First-principles data

Co₃Si (Pm-3m, No. 221), spins alternating (111) planes
functional: HSE06
computed electronic band gap: 0.00 eV
experimental value: Co3Si (phase not stated): band gap = 0 eV (metallic, no gap)

NiAs-type magnesium telluride, +1% uniaxial strain along [1-100]
functional: HSE06
computed electronic band gap: 1.44 eV
experimental value: unstrained MgTe (phase not stated): band gap = 3.49 eV

bismuth oxyfluoride (R-3m, No. 166)
functional: HSE06
computed electronic band gap: 4.40 eV
experimental value: BiOF (P4/nmm): band gap = 3.64 eV (optical gap)

YMnPtP2 (I-4m2)
functional: N12-SX
computed electronic band gap: 0.00 eV

MgAgAlSe₃ (Cm, No. 8), -3% uniaxial strain along [010]
functional: HSE06
computed electronic band gap: 1.81 eV

ilmenite cadmium metastannate, -1.2% uniaxial strain along [1-100]
functional: evGW@r2SCAN
computed electronic band gap: 3.07 eV
experimental value: unstrained CdSnO3 (ilmenite, R-3): band gap = 3.07 eV

AlPO4 (P6222)
functional: GW (G₀W₀@HSE06)
computed electronic band gap: 9.35 eV
experimental value: AlPO4 (phase not stated): optical gap = 8.1 eV

Ge₃Cl₈ (F-43c, No. 219), at 2 GPa
functional: mBJ
computed electronic band gap: 4.72 eV

In₂SnSi₃O₁₁ (P1, No. 1)
functional: LDA
computed electronic band gap: 2.23 eV

RhSBr (P3m1, No. 156)
functional: DD-RSH-CAM
computed electronic band gap: 1.94 eV

BaCdBiF (P4/nmm, No. 129), on the lattice of BaMgBiF
functional: HSE06
computed electronic band gap: 0.85 eV

ruthenium tetroxide (C2/c, No. 15)
functional: r2SCANh
computed electronic band gap: 3.28 eV

silicon disulfide (I-42d, No. 122), at 6 GPa
functional: DD-RSH-CAM
computed electronic band gap: 3.85 eV

CoPt₂Ni₅ (I4/mmm, No. 139), -1.5% uniaxial strain along [001]
functional: r2SCAN+SOC
computed electronic band gap: 0.00 eV

LiYTi₂O₆ (R3, No. 146), -0.5% uniaxial strain along [11-20]
functional: HSE06
computed electronic band gap: 4.84 eV

InSbS₂ (C2/m, No. 12)
functional: r2SCAN
computed electronic band gap: 0.59 eV